tetragonal Cs<sub>2</sub>SnCl<sub>2</sub>I<sub>2</sub> (I4/mmm) (-0.8% biaxial strain in the (100) plane) was studied in HISS+SOC, where its calculated lowest direct bandgap equals 2.072 eV, its strain energy E<sub>s</sub> equals 0.560 meV/atom and its average in-plane normal stress (+ tensile, − compressive) equals -0.267 GPa. In experiments on unstrained Cs2SnCl2I2 (I4/mmm), the band gap is 2.62 eV. Within WC, half-Heusler TaIrSn is found to have a calculated lowest direct bandgap of 1.523 eV. As measured, TaIrSn (F-43m) has a smallest direct gap of 2.4 eV (powder, diffuse reflectance). monoclinic ordered Ga<sub>0.5</sub>Al<sub>1.5</sub>NP (Pm) (+4.5% uniaxial strain along [001]) was studied in MS2, where its calculated lowest direct bandgap equals 0.904 eV. orthorhombic ordered Sc<sub>0.6</sub>In<sub>0.2</sub>Al<sub>0.2</sub>N (Imm2) was studied in HSE, where its calculated lowest direct bandgap equals 2.293 eV. Within HSE, wurtzite BN (+2.25% shear strain between [1-100] and [11-20]) is found to have a calculated lowest direct bandgap of 9.816 eV, a strain energy E<sub>s</sub> of 3.951 meV/atom and a shear stress component of 9.645 GPa. In experiments on BN (hexagonal (h-BN), P63/mmc), the smallest direct gap is 6.4 eV (film, 300 K, photocurrent spectroscopy). Within GGA-PBEsol, tetragonal K<sub>2</sub>SeI<sub>4</sub> (I4/mmm) is found to have a calculated lowest direct bandgap of 1.481 eV. Within DD-r2SCANH, LiNbO3-type ZnTiO<sub>3</sub> (R3c) is found to have a calculated lowest direct bandgap of 5.035 eV. In experiments on ZnTiO3 (R-3), the band gap is 3.06 eV. Within GLLB-SC, BaSrGe (F-43m) (on the lattice of BaSrSi) is found to have a calculated lowest direct bandgap of 0.778 eV. hexagonal ScAgO<sub>2</sub> (P6<sub>3</sub>/mmc) (at 8 GPa) was studied in GW (G0W0@r2SCAN), where its calculated lowest direct bandgap equals 4.070 eV. Within HISS, triclinic InSeH (P1) is found to have a calculated lowest direct bandgap of 2.353 eV. rhombohedral ZnZrO<sub>3</sub> (R3c) was studied in r2SCANh, where its calculated lowest direct bandgap equals 5.280 eV. Within GGA-PBEsol, hexagonal KH (P6<sub>3</sub>/mmc) is found to have a calculated lowest direct bandgap of 3.199 eV. Ga2SbB2P5 (Cm) was studied in r2SCANh+SOC (remark: doubtful), where its calculated lowest direct bandgap equals 1.385 eV. monoclinic Zr<sub>3</sub>S<sub>4</sub>Se<sub>2</sub> (C2/m) (on the lattice of Sn3S4Se2) was studied in HSE06+D3(BJ), where its calculated lowest direct bandgap equals 1.397 eV. Within DD-r2SCANH, β-Ga2O3 (C2/m) (+3% biaxial strain in the (010) plane) is found to have a calculated lowest direct bandgap of 5.098 eV. In the lab, unstrained Ga2O3 (β, monoclinic, C2/m) shows a smallest direct gap of 4.76 eV. orthorhombic CsNO<sub>2</sub> (Amm2) was studied in GGA-PBEsol, where its calculated lowest direct bandgap equals 2.474 eV.